Calculated properties

BCaGe2Ru2 (space group P4/mmm, tetragonal) was studied in PET-OMAD-S (machine-learned potential), where its elastic constant C44 equals 56.22 GPa, its Poisson's ratio (Hill average) equals 0.237, its longitudinal speed of sound in a polycrystal equals 6.033 km/s, its transverse speed of sound in a polycrystal equals 3.542 km/s and its elastic Debye temperature equals 468.9 K.
Ag2Ge2Sr (space group I4/mmm, tetragonal) was studied in r2SCAN, where its density of states within about 0.2 eV of the Fermi level equals 0.292 states/eV per atom, its Drude plasma energy (mean over directions) equals 5.278 eV, its Drude plasma energy (in the basal plane) equals 4.860 eV, its Drude plasma energy (along c) equals 6.027 eV, its resistivity times mean free path, ρλ (mean over directions) equals 16.02 10⁻¹⁶ Ω m² and its resistivity times mean free path, ρλ (in the basal plane) equals 18.49 10⁻¹⁶ Ω m².
CdLiNaO2 (space group P3m1, trigonal) was studied in r2SCAN+D4, where its lowest optical phonon at the zone centre (negative if imaginary) equals 120.8 cm⁻¹, its mean electronic relative permittivity equals 3.864 and its long-wavelength refractive index (mean over directions) equals 1.966.
Nb3Ta4 (space group R-3m, rhombohedral) was studied in HSE06, where its lowest optical phonon at the zone centre (negative if imaginary) equals 62.11 cm⁻¹.
AlAuHf (space group Amm2, orthorhombic) was studied in r2SCAN+D3(BJ), where its volume equals 17.7 Å³ per atom.
Se8Sn3Zr (space group P-3m1, trigonal) was studied in rVV10, where its volume equals 27.0 Å³ per atom.
hexagonal GaP (-1.5% biaxial strain in the (11-20) plane) was studied in GLLB-SC, where its computed band gap equals 1.96 eV. Experimentally, GaP (P63mc) has a band gap of 2.19 eV (nanostructure, film, 10 K, photoluminescence excitation).
Within MACE-MPA-0 (machine-learned potential), ordered Rb0.5Cs0.5O3 (space group Cmmm, orthorhombic) (remark: doubtful: it relaxed to a cell whose proportions differ from the given one's by over 8%; without LO-TO splitting) is found to have a highest zone-center phonon frequency of 1245 cm⁻¹.